Calculated properties

Crystal	Space group	Case	Theory	Remark	Ionization energy [eV]	expt.
rhombohedral Al$_2$CS (11$\bar{2}$0)	#160	film 6.9 angstroms in thickness	r2SCAN meta-GGA	-	4.91	-
AlIn4GaTe3Se3	-	sheet	HSE06@PBE	doubtful	5.86	-
cubic Li$_2$O (111)	#225	film 13.4 angstroms in thickness	DFT (PBEsol)	-	3.98	-
WSSe	R3m	sheet, 1 layer	DFT-LDA	doubtful	5.33	-
rhombohedral SnGe (0001)	#166	H-terminated 21.2 Å slab	DFT-LDA	-	4.64	-
GaAs (110)	-	film 8.1 angstroms in thickness	DFT (PBEsol)	-	4.93	ionisation energy 5.4 eV (single crystal, (110) face, cleaved surface, photoelectric yield spectra)
tetragonal Na$_6$PbO$_5$ (100)	#107	film 11.7 angstroms in thickness	DFT (PBE)	-	3.64	-
monoclinic GeSi$_3$ (001)	#12	H-terminated 6.7 Å slab	DFT (PBE)	-	5.16	-
β-GaSe	-	2D form, 2-layer slab	PBE0@PBE	-	6.21	GaSe (P-6m2): ionisation energy 5.4 eV (ultraviolet photoemission in ultrahigh vacuum)
AlPN$_2$	-	2D form	DFT (PBEsol)	-	6.03	-
1T-SnS$_2$	-	2D form, 4-layer slab	HSEsol	-	7.26	SnS2 (P-3m1): ionisation energy 6.44 eV (single crystal, 300 K, slight surface contamination, possible band bending, XPS)
tetragonal ScSnSe$_2$I (100)	#119	film 4.5 angstroms in thickness	DFT (PBE)	-	5.73	-
monoclinic Ga$_2$AlAs$_2$Sb (010)	#8	film 8.4 angstroms in thickness	HSE06@PBE	-	5.26	-
rhombohedral CdCl$_2$	#166	2D form, 3-layer slab	PBE0@PBE	-	9.34	-
CdSe	-	thin film exposing the (110) face, approximately 8 Å thick	r2SCAN meta-GGA	-	5.20	-
monoclinic As$_2$Se$_3$	#12	2D form, 3-layer slab	PBEsol+D3	-	4.98	-
diamond-cubic Ge	Fd-3m	(110) surface, 4.0 Å film, hydrogen-capped	rSCAN	-	5.12	-
InGaAsSb	R3m	(11-20) surface, 8.5 Å film	r2SCAN meta-GGA	-	4.96	-
monoclinic Be$_2$CdZnTe$_3$Se (010)	#8	film 6.2 angstroms in thickness	HSE06@PBE	-	5.97	-
monoclinic YIn$_2$GaN$_4$ (010)	#8	film 7.1 angstroms in thickness	HSE06@PBE	-	5.24	-
anatase HfO$_2$ (001)	-	film 13.1 angstroms in thickness	r2SCAN meta-GGA	-	6.15	-
KNaH$_2$	-	thin film exposing the (110) face, thickness ≈ 10 Å, indexed as {100} in the underlying cubic cell	DFT-LDA	-	3.90	-
trigonal Ga$_2$PSb (11$\bar{2}$0)	#156	film 6.1 angstroms in thickness	DFT (PBE)	-	4.88	-
Sr2CaF6	P-3m1	(11-20) surface, 5.9 Å film	PBE+D3	-	5.85	-